Crystal, Space group, System, Functional, Calculated electronic band gap [eV], experiment
(11-20) In₂GaP₃ surface, "P3m1, no. 156", 6.1 Å film, PBE0@PBE, 1.8, -
indium nitride (InN), -, "(110)-oriented slab, about 8 Å thick", HSE06 hybrid DFT, 0.0, -
tetragonal lead tungstate, -, -, HSE06 hybrid DFT, 4.2, band gap = 3.9 eV (scheelite)
Na₇LiB₄O₁₀, "P1, no. 1", -, PBE0@PBE, 6.1, -
WMo₃SeS₅Te₂, "Pm, no. 6", -, HSE06@PBE, 1.0, -
K₂AuAs, "Cmcm, no. 63", -, HSE06@PBE, 1.5, -
AsP, R3m, -, r²SCAN+rVV10, 0.0, "AsP (alloy, Cmce): band gap = 0.23 eV (FTIR absorption)"
silicon nitride (Si₃N₄), -, "(0001)-oriented slab, about 7 Å thick, with P for the outermost N", HSE06@PBE, 2.8, -
TaSbO5, Pm, -, PBE0, 3.9, -
ordered Hf₀.₂₅Ti₀.₇₅O₂, "I-42m, no. 121", -, HSEsol, 4.0, -
MgZnHf₂O₆, "R3, no. 146", -, HSE06@PBE, 6.1, -
(11-20) LiCuClBr surface, "P3m1, no. 156", 3.9 Å film, r2SCAN meta-GGA, 2.9, -
(010) ordered Sn₀.₅Si₀.₅O₂ surface, "P2₁/c, no. 14", 9.1 Å film, HSE06 hybrid DFT, 3.8, -
(11-20) ordered Mg₀.₅Cd₀.₅S surface, "R-3m, no. 166", 7.6 Å film, HSE06@PBE, 1.9, -
Ga₅PAs₂Sb₂, "Imm2, no. 44", -, DFT (PBE), 0.0, -
cubic rubidium hexabromostannate, -, -, HSEsol, 2.3, -
(100) Ti₂CSi surface, "Pmn2₁, no. 31", 4.5 Å film, DFT (PBEsol), 0.0, -
4H-SiC, P63mc, "(10-10) surface, 5.4 Å film, hydrogen-capped", HSE06@PBE, 4.2, "bulk SiC (4H, P63mc): band gap = 3.26 eV (below 5 K)"
(110) C49 zirconium disilicide surface, -, 3.6 Å film, DFT-LDA, 0.0, "bulk ZrSi2 (Cmcm): band gap = 0 eV (metallic, no gap)"
(11-20) InGaAlAs₃ surface, "P3m1, no. 156", 6.2 Å film, HSE06 hybrid DFT, 0.9, -
lutetium tantalate (LuTaO₄), "P2/c, no. 13", "(001) surface plane, 7.9 Å film", PBE+rVV10L, 3.1, -
B2 PdCu, Pm-3m, "(110) surface, 6.3 Å film", DFT (PBEsol), 0.0, "bulk PdCu (Pm-3m): band gap = 0 eV (metallic, no gap)"
(010) TiMo surface, "Cmmm, no. 65", 13.9 Å film, WC, 0.0, -
ScInAlGaN₄, "Pm, no. 6", -, HSE06 hybrid DFT, 3.1, -